DFT results

Calculations on monoclinic HfPt10Ta (No. 12) with r2SCAN meta-GGA yield a unit-cell parameter a of 7.896 angstrom, a b-axis length of 8.041 angstrom, a unit-cell edge length c of 6.258 angstrom, a crystallographic density D_x of 20.35 g/cm^3, an avg. NN distance r_NN of 2.750 angstrom and an angle between the a and c axes of the conventional cell of 108.4 degrees. With r2SCAN meta-GGA, we obtain for cubic AuGeSc (No. 216) (-1.6% uniaxial strain along [111]) a unit-cell parameter a of 6.223 angstrom, a crystallographic density D_x of 8.671 g/cm^3, an avg. NN distance r_NN of 2.671 angstrom, a minimum first-shell distance around Sc of 2.684 angstrom, a longest Sc bond length in the first coordination shell of 2.699 angstrom and an average Poisson strain of 0.426 %. With r2SCAN meta-GGA, we obtain for trigonal Ba2H2S (No. 164) a unit-cell parameter a of 4.514 angstrom, a unit-cell edge length c of 7.348 angstrom, a crystallographic density D_x of 3.954 g/cm^3, an avg. NN distance r_NN of 2.814 angstrom, a minimum first-shell distance around Ba of 2.719 angstrom and a longest Ba bond length in the first coordination shell of 2.770 angstrom. With HSE06+D3, we obtain for Hg2Br3I (Cm) (at 0.5 GPa) a unit-cell parameter a of 7.097 angstrom, a b-axis length of 4.618 angstrom, a unit-cell edge length c of 12.75 angstrom, a crystallographic density D_x of 6.102 g/cm^3, an avg. NN distance r_NN of 2.500 angstrom and a minimum first-shell distance around Hg of 2.466 angstrom. With r2SCAN meta-GGA, we obtain for trigonal As2CsK2Rb3 (No. 156) (at 1 GPa) a unit-cell parameter a of 5.778 angstrom, a unit-cell edge length c of 10.79 angstrom, a crystallographic density D_x of 3.286 g/cm^3, an avg. NN distance r_NN of 3.450 angstrom, a minimum first-shell distance around As of 3.336 angstrom and a longest As bond length in the first coordination shell of 3.806 angstrom. With DFT (PBEsol), we obtain for orthorhombic Ir2RhTa3Zr6 (No. 65) (+2.25% biaxial strain in the (100) plane) a unit-cell parameter a of 4.546 angstrom, a b-axis length of 14.27 angstrom, a unit-cell edge length c of 6.973 angstrom, a crystallographic density D_x of 11.58 g/cm^3, an avg. NN distance r_NN of 2.834 angstrom and a minimum first-shell distance around Ta of 2.929 angstrom. With r2SCAN meta-GGA, we obtain for trigonal Al2SSe3Tl2 (No. 156) (-3% biaxial strain in the (0001) plane) a unit-cell parameter a of 3.612 angstrom, a unit-cell edge length c of 15.63 angstrom, a crystallographic density D_x of 6.877 g/cm^3, an avg. NN distance r_NN of 2.688 angstrom, a minimum first-shell distance around Se of 2.524 angstrom and a longest Se bond length in the first coordination shell of 2.538 angstrom. Calculations on orthorhombic CaLaPdZn2 (No. 44) with r2SCAN meta-GGA yield a unit-cell parameter a of 4.748 angstrom, a b-axis length of 5.009 angstrom, a unit-cell edge length c of 9.442 angstrom, a crystallographic density D_x of 6.155 g/cm^3, an avg. NN distance r_NN of 2.757 angstrom and a minimum first-shell distance around La of 3.032 angstrom. Calculations on alpha-Bi2O3 (P21/c) (+1.6% biaxial strain in the (001) plane) with r2SCAN meta-GGA yield a unit-cell parameter a of 5.963 angstrom, a b-axis length of 8.355 angstrom, a unit-cell edge length c of 7.495 angstrom, a crystallographic density D_x of 9.044 g/cm^3, an avg. NN distance r_NN of 2.147 angstrom and a minimum first-shell distance around Bi of 2.120 angstrom. In experiments on Bi2O3 (monoclinic alpha, P21/c), a = 5.849, b = 8.166, c = 7.51 Å (P21/c setting, on the paper's own axes). In experiments on unstrained Bi2O3 (α (bismite), P21/c), the density is 9.371 g/cm³ (298 K, X-ray density). With r2SCAN meta-GGA, we obtain for monoclinic GeSi4Sn3 (No. 8) a unit-cell parameter a of 8.343 angstrom, a b-axis length of 8.280 angstrom, a unit-cell edge length c of 5.921 angstrom, a crystallographic density D_x of 4.394 g/cm^3, an avg. NN distance r_NN of 2.488 angstrom and an angle between the a and c axes of the conventional cell of 90.15 degrees. Calculations on cubic RuSbTa (No. 216) with r2SCAN meta-GGA yield a unit-cell parameter a of 6.158 angstrom, a crystallographic density D_x of 11.49 g/cm^3 and an avg. NN distance r_NN of 2.666 angstrom. As measured, it has a = 6.135 Å (experimental value quoted from Evers et al.). With r2SCAN meta-GGA, we obtain for orthorhombic Al2AsIn2P3 (No. 42) a unit-cell parameter a of 8.089 angstrom, a b-axis length of 8.116 angstrom, a unit-cell edge length c of 11.49 angstrom, a crystallographic density D_x of 3.977 g/cm^3, an avg. NN distance r_NN of 2.437 angstrom and an average distance from In to its 4 nearest neighbors of 2.559 angstrom. With r2SCAN meta-GGA, we obtain for tetragonal AgAlSe4Si (No. 82) a unit-cell parameter a of 5.821 angstrom, a unit-cell edge length c of 10.23 angstrom, a crystallographic density D_x of 4.587 g/cm^3, an avg. NN distance r_NN of 2.361 angstrom, a minimum first-shell distance around Si of 2.290 angstrom and a longest Si bond length in the first coordination shell of 2.290 angstrom. With HSE06 hybrid DFT, we obtain for tetragonal CsRbS (No. 131) a unit-cell parameter a of 5.655 angstrom, a unit-cell edge length c of 7.999 angstrom, a crystallographic density D_x of 3.252 g/cm^3 and an avg. NN distance r_NN of 3.463 angstrom. With DFT (PBEsol), we obtain for trigonal CdS3Zn2 (No. 156) (+1.6% biaxial strain in the (11-20) plane) a unit-cell parameter a of 3.919 angstrom, a unit-cell edge length c of 9.788 angstrom, a crystallographic density D_x of 4.393 g/cm^3, an avg. NN distance r_NN of 2.365 angstrom, a minimum first-shell distance around S of 2.328 angstrom and a longest S bond length in the first coordination shell of 2.533 angstrom. With r2SCAN meta-GGA, we obtain for half-Heusler PdSnZr (+1% biaxial strain in the (111) plane) a unit-cell parameter a of 6.389 angstrom, a crystallographic density D_x of 8.060 g/cm^3, an avg. NN distance r_NN of 2.743 angstrom, a minimum first-shell distance around Zr of 2.741 angstrom, a longest Zr bond length in the first coordination shell of 2.775 angstrom and an ε_zz (z normal to the (111) plane) of -0.736 %. Experimentally, unstrained PdSnZr (AgAsMg type, F-43m) has a = 6.321 Å (powder) and a density of 8.32 g/cm³ (powder, X-ray density). With r2SCAN meta-GGA, we obtain for cubic CoGeIrMn (No. 216) (at 9 GPa) a unit-cell parameter a of 5.849 angstrom, a crystallographic density D_x of 12.57 g/cm^3, an avg. NN distance r_NN of 2.533 angstrom, a minimum first-shell distance around Co of 2.533 angstrom, a longest Co bond length in the first coordination shell of 2.533 angstrom and a relative volume variation of -3.741 %. With r2SCAN meta-GGA, we obtain for MgZnSe2 (P-4m2) (at 2 GPa) a unit-cell parameter a of 4.050 angstrom, a unit-cell edge length c of 5.769 angstrom, a crystallographic density D_x of 4.346 g/cm^3, an avg. NN distance r_NN of 2.467 angstrom, a minimum first-shell distance around Se of 2.447 angstrom and a longest Se bond length in the first coordination shell of 2.527 angstrom. With r2SCAN meta-GGA, we obtain for cubic CaIn2Mg (No. 225) a unit-cell parameter a of 7.393 angstrom, a crystallographic density D_x of 4.833 g/cm^3 and an avg. NN distance r_NN of 3.201 angstrom. With r2SCAN meta-GGA, we obtain for trigonal MgS2Zn (No. 156) a unit-cell parameter a of 3.906 angstrom, a unit-cell edge length c of 6.377 angstrom, a crystallographic density D_x of 3.031 g/cm^3, an avg. NN distance r_NN of 2.363 angstrom, a minimum first-shell distance around Zn of 2.336 angstrom and a longest Zn bond length in the first coordination shell of 2.375 angstrom. With r2SCAN meta-GGA, we obtain for monoclinic MoTa2W2 (No. 12) a unit-cell parameter a of 13.26 angstrom, a b-axis length of 4.502 angstrom, a unit-cell edge length c of 2.804 angstrom, a crystallographic density D_x of 16.57 g/cm^3, an avg. NN distance r_NN of 2.744 angstrom and an angle between the a and c axes of the conventional cell of 98.64 degrees. Calculations on hexagonal InPtTi (No. 194) with r2SCAN meta-GGA yield a unit-cell parameter a of 4.618 angstrom, a unit-cell edge length c of 5.629 angstrom, a crystallographic density D_x of 11.43 g/cm^3 and an avg. NN distance r_NN of 2.716 angstrom. Calculations on tetragonal InN4ScY2 (No. 123) (-1.5% biaxial strain in the (001) plane) with r2SCAN meta-GGA yield a unit-cell parameter a of 4.697 angstrom, a unit-cell edge length c of 4.789 angstrom, a crystallographic density D_x of 6.187 g/cm^3, an avg. NN distance r_NN of 2.348 angstrom, a minimum first-shell distance around Y of 2.348 angstrom and a longest Y bond length in the first coordination shell of 2.395 angstrom. Calculations on tetragonal AsCs2SbSr2 (No. 99) with r2SCAN meta-GGA yield a unit-cell parameter a of 5.592 angstrom, a unit-cell edge length c of 8.623 angstrom, a crystallographic density D_x of 3.928 g/cm^3, an avg. NN distance r_NN of 3.387 angstrom and an average distance from Sr to its 4 nearest neighbors of 3.234 angstrom.